Computed values

TiSbI3Cl4 (P63mc) by DFT-HSE06 -> calculated minimum direct band gap 2.40 eV
ScOBr (scandium oxide bromide) (#59) by DFT-HSE06 -> calculated minimum direct band gap 4.90 eV
ferruccite (NaBF4) (Cmcm) by PBE0 -> calculated minimum direct band gap 11.26 eV, density 2.47 g cm⁻³, energy relative to competing phases -192 meV/atom [expt.: density 2.47 g/cm³ (orthorhombic, 293 K)]
CsFe2TeSe2 (#63) by DFT-HSE06 -> calculated minimum direct band gap 1.93 eV
Tl3NbTe4 (#217) by DFT-HSE06 -> calculated minimum direct band gap 2.01 eV
CoScAc2O6 (#225) by r2SCAN+U -> calculated minimum direct band gap 3.24 eV
ordered Rb0.4K1.6O (#87) by DFT-HSE06 -> calculated minimum direct band gap 3.07 eV
TaNSe (#59) by DFT-HSE06 -> calculated minimum direct band gap 0.67 eV
Ba2SnB2S6 (#147) by DFT-HSE06 -> calculated minimum direct band gap 1.81 eV
LiVO3 (lithium metavanadate) (#40) by r2SCAN+rVV10 -> calculated minimum direct band gap 3.10 eV [expt.: LiVO3 (C2/c): band gap 3.1 eV (powder, 295 K, diffuse reflectance)]
KLaTeS (#166) by DFT-HSE06 -> calculated minimum direct band gap 2.49 eV
GaRuO4 (#109) by DFT-HSE06 -> calculated minimum direct band gap 1.48 eV
Cs2CoF6 (caesium hexafluorocobaltate(IV)) (#225) by DFT-HSE06 -> calculated minimum direct band gap 3.85 eV
BaPb2F6 (#143), spin polarization neglected by PBE0 -> calculated minimum direct band gap 6.09 eV, density 7.34 g cm⁻³
Cs2K2P2O7 (Cm) by DFT-r2SCAN -> calculated minimum direct band gap 5.38 eV
monoclinic Sr2CaWO6 by DFT-HSE06 -> calculated minimum direct band gap 4.70 eV, calculated band gap with SOC 4.61 eV [expt.: band gap 3.51 eV (double perovskite, powder, optical gap quoted from earlier work), band gap 3.6 eV (powder, diffuse reflectance)]